DFT results

According to GW (G0W0 from PBEsol), In4Al3P6Sb (Cm) has a calculated lowest direct bandgap of 1.691 eV.

At the WC level, Co2FeSi (Fm-3m) (+1.5% biaxial strain in the (001) plane) shows a calculated bandgap of 0.00 eV.

According to r2SCAN, MgPb2SnSe4 (C2/m) (remark: without LO-TO splitting) has a top zone-centre optical mode of 192 cm^-1.

According to HISS, LaH2Br (R-3m) (at 3 GPa) has a calculated bandgap of 3.64 eV.

According to PBEsol, CaNb2Ru3 (P4/mmm) has a bulk modulus of 146 GPa.

According to PBEsol, Sc3Ru2Tl (P4/mmm) has a heat of formation of -0.53 eV per atom.

At the r2SCAN level, CdPb3Se3Te (R3m) shows a heat of formation of -0.54 eV per atom.

At the vdW-DF2 level, Sr2AsCl (R-3m) shows an electron effective mass m* of 0.23 m₀.

At the HSE06 level, CdVO3 (Cmcm) shows a volume of 16.1 Å³ per atom. As measured, CdVO3 (Pnma) has a volume of 13.39 Å³/atom (diffraction).

According to PBEsol, Na2AgI3 (Immm) (remark: doubtful) has a mh* (harmonic average over directions) of 1.147 m₀.

At the HSE06 level, Ir2Si3 (P-3m1) shows a volume of 14.4 Å³ per atom.

At the mTASK level, RbCsSc2Se4 (P-6m2) shows a mh* (harmonic average over directions) of 0.584 m₀.

According to vdW-DF-C09, LiLa2AuO2Se2 (P-4m2) (+2.4% biaxial strain in the (001) plane) has a strain energy Es of 8.683 meV/atom and an average of the two in-plane principal stresses (tension taken as positive) of 2.897 GPa.

At the LAK level, CdPb2S3 (Immm) (remark: doubtful: it includes the strain energy of another functional's geometry) shows a heat of formation of -0.77 eV per atom.

According to HSE06, ZnZrO3 (Pnma) has a calculated bandgap of 4.85 eV.

At the optB88-vdW level, TiFe5 (F-43m) (at 5 GPa) shows a calculated bandgap of 0.00 eV.

At the PBEsol+DMFT level, AlVO4 (P2/c) shows a long-time d-shell moment in the paramagnet (maximum over sites) of 0.042 Bohr magnetons and a maximum instantaneous local moment of a d shell of 1.440 Bohr magnetons.

At the MACE-MPA-0 (machine-learned potential) level, YZrNi4Ga2 (P-6m2) (remark: without LO-TO splitting) shows a top zone-centre optical mode of 232 cm^-1.

According to PBEsol, CsGeBr3 (Pnma) has a heat of formation of -1.23 eV per atom.

At the DD-r²SCANH level, Cd2Al2Se3Te2 (P-3m1) shows a calculated bandgap of 2.16 eV.

According to r2SCAN, IrPdSi (F-43m) has a heat of formation of -0.63 eV per atom.

At the HSE06 level, Sr2CaRuO6 (I4/m) shows a volume of 13.5 Å³ per atom.

At the HSE06+BSE level, h-MgO (P63/mmc) (at 8 GPa) shows a real part of the complex refractive index at 589 nm with excitonic effects of 1.776. As measured, MgO (periclase, Fm-3m) at ambient pressure has a refractive index of 1.74 (visible light).

At the r²SCAN+D3(BJ) level, Zr3Se4Te2 (P-3m1) shows a mass density of 5.707 g cm⁻³, an average nearest-neighbour interatomic distance of 2.735 angstrom, an a of 3.848 angstrom, a c lattice constant of 19.16 angstrom and an average distance from the Zr site to its 6 nearest neighbors of 2.761 angstrom.